## Na2O [P4/nmm], no spin
r2SCAN meta-GGA results
crystallographic density D_x: 2.52 g cm⁻³
atomisation energy per atom: 2.91 eV per atom
expt.: Na2O (Fm-3m): density 2.395 g/cm³, cohesive energy 210.8 kcal/mol (atomization energy per formula unit)

## SiP2O7 [P63/m]
r2SCAN+rVV10 results
V/N: 11.4 Å³/atom
expt.: SiP2O7 (P21/c): volume 10.88 Å³/atom (diffraction)

## ZrTi5Al3 [P-6m2]
r2SCAN meta-GGA results
remark: the magnetic order is undecided
max. atomic moment: 0.27 μB
net magnetization: 0.00 T
absolute value of the spin polarization at E_F: 0.0 %
ferromagnetic stabilization energy relative to the lowest competing magnetic order: -1 meV per magnetic atom

## NiAs-type BaO [P63/mmc]
HSEsol results
calculated direct band gap: 3.73 eV
crystallographic density D_x: 6.45 g cm⁻³
expt.: BaO (NaCl type, Fm-3m): smallest direct gap 3.98 eV (single crystal, 2 K, direct gap at X point); BaO (halite, Fm-3m): density 6.09 g/cm³ (calculated from molar volume)

## NaScPBr7 [P-1]
r2SCAN+rVV10 results
total magnetic moment per atom: 0.00 μB per atom

## trigonal Li2CuN [P-3m1, trigonal]
HSE06 hybrid DFT results
calculated band gap E_g: 0.52 eV

## IrSn2 [Fm-3m]
GGA-PBE results
crystallographic density D_x: 10.71 g cm⁻³
formation energy ΔE_cp relative to the most competing phases: -28 meV per atom
atomisation energy per atom: 4.83 eV per atom
DOS(E_F): 0.48 per eV per atom

## rhombohedral MgVO3 [R3c, rhombohedral]
r2SCAN meta-GGA results
calculated band gap E_g: 0.00 eV

## rhombohedral CdInAsS [R3m, rhombohedral]
HSE06 with spin-orbit coupling results
calculated band gap E_g: 0.50 eV

## tetragonal Cs5Cd2F9 [I4/mmm, tetragonal]
r2SCAN meta-GGA results
total magnetic moment per atom: 0.00 μB per atom

## rhombohedral KLi6AsSe2 [R-3m, rhombohedral]
r2SCAN meta-GGA results
total magnetic moment per atom: 0.00 μB per atom

## Cs2AgBiI6 [Fm-3m]
GGA-PBE results
calculated band gap E_g: 0.84 eV